Computed values

We ran DFT (PBEsol) on NaInAs (space group C2/m) and found that its enthalpy of formation is -0.3 eV atom⁻¹.
We ran hybrid DFT (HSE06) on MgZrCo2Ni2 (space group Imm2) (1/1 superlattice) (remark: doubtful: the cells may be in different spin or electronic states, so their differences needn't come from the stated change) and found that its near-Fermi-level density of states (DOS, window half-width ≈ 0.4 eV) is 0.331 states/eV per atom, its spin polarization near the Fermi level is 17.91 % and its maximum local spin moment is 1.936 μB.
When a 2D sheet of SnAsSe3 is calculated with DFT (r2SCAN), the near-Fermi-level density of states (DOS, window half-width ≈ 0.2 eV) is 0.486 states/eV per atom.
We ran PET-MAD-S 1.6 (machine-learned potential) on InGaBiAs (space group Pmm2) (1 + 1 superlattice) and found that its enthalpy of formation is -0.2 eV atom⁻¹.
We ran rVV10 on 2H-niobium disulphide and found that its enthalpy of formation is -1.2 eV atom⁻¹. Experiment gives NbS2 (phase not stated) a formation enthalpy of -356 kJ/mol (298.15 K).
We ran DFT (PBEsol) on Fe3CuBi2Sb2Te4 (space group Pm) (1/1 superlattice) (remark: not the ground state) and found that its magnetic moment per atom is 0.6 μB per atom.
When TaMoS3Se (space group Pmc21) is calculated with hybrid DFT (HSE06) (remark: doubtful: it includes the strain energy of another functional's geometry), the enthalpy of formation is -1.0 eV atom⁻¹.
We ran DFT (PBEsol) on IrSn4 (space group Ccce) and found that its volume per atom is 23 Å³/atom. Experiment gives IrSn4 (I41/acd) a volume of 22.66 Å³/atom (diffraction).
When CdPbAsP (space group I212121) (1/1 superlattice) is calculated with DFT (r2SCAN), the volume per atom is 28 Å³/atom.
When SrMg2CuIn (space group I4mm) is calculated with DFT (PBEsol), the near-Fermi-level density of states (DOS, window half-width ≈ 0.4 eV) is 0.603 states/eV per atom.
We ran r2SCAN+D3(BJ) on a 2D sheet of LaFI2 and found that its calculated min. direct gap is 3.116 eV.
We ran optPBE-vdW on Pb5SnS6 (space group P4/mmm) and found that its volume per atom is 27 Å³/atom.
We ran BEEF-vdW on Nb2SiB (space group P63/mmc) and found that its near-Fermi-level density of states (DOS, window half-width ≈ 0.4 eV) is 0.441 states/eV per atom.
When NbS2H (space group R3m) is calculated with r2SCAN+D3(BJ), the enthalpy of formation is -1.1 eV atom⁻¹.
We ran MEAM (force field) on fcc nickel and found that its volume per atom is 11 Å³/atom. Experimentally, it has a volume of 10.94 Å³/atom (diffraction).
We ran SevenNet-0 (machine-learned potential) on Ti3GeN (space group Cmcm) and found that its enthalpy of formation is -1.2 eV atom⁻¹.